formula	symmetry	case	method	result	measured
B31 NiSi(001) surface	-	thickness t = 5.6 Å	WC	density of states within about 0.2 eV of the Fermi level 0.607 states/eV per atom	-
wurtzite AlN	P63mc	neutral N vacancy, under +2.4% of biaxial strain in the (0001) plane, 48-atom cell	GGA-PBEsol	mean outward shift of the defect site's first shell of neighbours -0.016 Å; largest shift of a host atom 0.120 Å	-
face-centered cubic Zr	-	-	GGA-PBE	volume 23.2 Å³ per atom	Zr (Im-3m): volume = 23.72 Å³/atom (diffraction)
SrPtGe$_3$(100) surface	I4mm	thickness t = 9.0 Å	GGA-PBEsol	work function 4.04 eV	-
ordered Sn$_{0.5}$Ge$_{0.5}$O$_2$(100) surface	Cmmm	thickness t = 6.5 Å	PET-MAD-S 1.6 (machine-learned potential)	surface energy 1.10 J/m²	-
CdSnSi$_2$O$_6$	C2/c	-	r²SCAN	mean distance from Cd to its 6 nearest neighbours 2.321 Å	-
TiSi	Cmmm	Zr$_{Ti}$ defect, 1 in every 16 substituted	PET-MAD-S 1.6 (machine-learned potential)	substitution energy 0.17 eV	-
BaMgSi(100) surface	P4/nmm	thickness t = 4.6 Å	GGA-PBEsol	ionization potential 2.02 eV	-